Simulation summary

LaLu3O6 [Pmn2_1, no. 31] ((100) plane strained biaxially by -1%) was studied in r2SCAN (remark: without LO-TO splitting), where its highest zone-center phonon equals 607 cm-1.
Within MACE-MPA-0 (machine-learned potential), TlScF6 [R-3, no. 148] (at a pressure of 15 GPa) (remark: without LO-TO splitting) is found to have a highest zone-center phonon of 601 cm-1.
MoCuNi2 [Pmm2, no. 25] was studied in PBEsol (remark: without LO-TO splitting), where its highest zone-center phonon equals 270 cm-1.
Within r2SCAN+rVV10, LiGeAs [R-3m, no. 166] (at the lattice parameters of LiSnAs) (remark: without LO-TO splitting) is found to have a highest zone-center phonon of 290 cm-1.
NaRuF6 [R-3, no. 148] (+1% (0001) biaxial strain, out-of-plane dimension fixed) was studied in r2SCAN (remark: without LO-TO splitting), where its highest zone-center phonon equals 659 cm-1.
zincblende magnesium selenide was studied in r2SCAN (remark: without LO-TO splitting), where its highest zone-center phonon equals 272 cm-1.
YInGaAlP4 [Pm, no. 6] was studied in PBEsol (remark: without LO-TO splitting), where its highest zone-center phonon equals 423 cm-1.
lanthanum scandate (LaScO3) [P6_3/mmc, no. 194] was studied in r2SCAN+D3(BJ) (remark: without LO-TO splitting), where its highest zone-center phonon equals 703 cm-1.
Within r2SCAN, CsNCO [R3m, no. 160] (remark: without LO-TO splitting) is found to have a highest zone-center phonon of 2240 cm-1.
Within MACE-MPA-0 (machine-learned potential), In5PSb4 [R3m] (remark: without LO-TO splitting) is found to have a highest zone-center phonon of 277 cm-1.
Within LDA, YZrSn4 [F-43m, no. 216] (remark: without LO-TO splitting) is found to have a highest zone-center phonon of 213 cm-1.
Within PBEsol, CaCd3ZnTe5 [R3m, no. 160] (remark: without LO-TO splitting) is found to have a highest zone-center phonon of 224 cm-1.
LiZnP [P63mc] was studied in PET-OMat-S (machine-learned potential) (remark: without LO-TO splitting), where its highest zone-center phonon equals 321 cm-1. As measured, LiZnP (F-43m) has a highest zone-centre phonon of 363 cm⁻¹ (Raman scattering).
TaW5 [Cmmm, no. 65] (-3.6% [001] uniaxial strain) was studied in r2SCAN (remark: without LO-TO splitting), where its highest zone-center phonon equals 237 cm-1.
Within r2SCAN, Cd2SnSSe2 [P3m1, no. 156] (remark: without LO-TO splitting) is found to have a highest zone-center phonon of 223 cm-1.
Within rVV10, gamma-indium monoselenide ([1-100], [0001] shear strain component = +1.5%) (remark: without LO-TO splitting) is found to have a highest zone-center phonon of 211 cm-1. Experimentally, unstrained InSe (γ (3R), R3m) has a highest zone-centre phonon of 225 cm⁻¹ (single crystal, A1 nonpolar mode, Raman scattering).